Computed values

AlB2 in No. 191, compare: mixture by RPBE against the same mixture relaxed again -> RPBE formation energy with respect to the mixture of competing phases 11 meV per atom
Ge3N4 in No. 159 by HSE06 -> total magnetic moment per atom 0.00 μ_B/atom
Pd5Tl3(10-11) slab in No. 164 by r²SCAN -> surface energy γ 0.82 J/m^2
Nd2NiO4 in No. 71 by r2SCAN+U (remark: 4f moments left out) -> highest magnetic moment on any atom 1.59 μB, magnetization 0.00 T, FM stabilisation energy against the most favourable competing order -131 meV per magnetic atom; vs lab value: Nd2NiO4 (P42/ncm): ordered moment = 3.2 μB (for Nd, at 1.5 K, by neutron diffraction, on a polycrystal)
Ag23InBAs7S32 in No. 1 by r2SCANh -> ΔE vs. competing phases 21 meV per atom
Rb2CaSiO4(012) slab in No. 29 by r²SCAN -> surface energy γ 0.53 J/m^2
CsBa2Ta2O6(BO3) in P-421m by r²SCAN -> mean atomic volume 15.8 A^3/atom
Hf9Ti11Si12 in P-62m by r²SCAN -> total magnetic moment per atom 0.01 μ_B/atom
Li3Pr3W2O12 in Ia-3d by HSE06 (remark: 4f levels left out) -> theoretical electronic band gap 4.75 eV
ordered Cs0.5K0.5CuTe0.5S0.5 in No. 59, nickel-for-copper substitution by the study of a defect (r2SCAN, along one configuration coordinate) -> width of the acceptor-related luminescence band at room temperature 0.30 eV, HR factor of the defect 20.3
YAuTe2 in No. 156 by r²SCAN -> ρ_calc 7.27 g/cm³, ΔE vs. competing phases 108 meV per atom, atomization energy per atom 4.00 eV per atom
K2ZrO3 in Pnma by r²SCAN -> r2SCAN high-frequency relative permittivity 2.94
FeInTeO6 in No. 150 by r2SCAN+rVV10 -> highest magnetic moment on any atom 3.92 μB, magnetization 0.00 T, FM stabilisation energy against the most favourable competing order -19 meV per magnetic atom
NiHf(BO3)2 in R-3 by r2SCANh -> heat of formation -2.75 eV per atom
Ag15AlSn7TcSe8S16 in No. 1 by r2SCAN+rVV10 -> highest magnetic moment on any atom 3.05 μB, magnetization 0.00 T, FM stabilisation energy against the most favourable competing order -4 meV per magnetic atom
CrFe2Pd4 in No. 12 by r²SCAN -> heat of formation -0.14 eV per atom
GdCuO3 in No. 167 by r²SCAN -> mean atomic volume 10.8 A^3/atom
Ag2O(SO4)2 in No. 109 by r²SCAN -> heat of formation -0.78 eV per atom
Ti2TcFe in No. 225 by r²SCAN -> highest magnetic moment on any atom 1.39 μB, magnetization 0.10 T, modulus of the electron spin polarization P(EF) 40 %, FM stabilisation energy against the most favourable competing order 54 meV per magnetic atom
Ca23SnW7PoO48 in No. 2 by r²SCAN -> heat of formation -2.94 eV per atom
cubic antiperovskite Sr3BiN by HSE06 -> theoretical minimum vertical gap between the valence and conduction bands 0.94 eV; vs lab value: optical gap = 0.89 eV (at an unstated temperature, by diffuse reflectance, on a powder)
LiMg3VSi3P8 in P-4 by r²SCAN -> heat of formation -0.45 eV per atom
Ti3C(10-16) slab in No. 164 by r²SCAN -> WF 3.48 eV
B11C12N9 in No. 6 by HSE06 -> theoretical electronic band gap 0.00 eV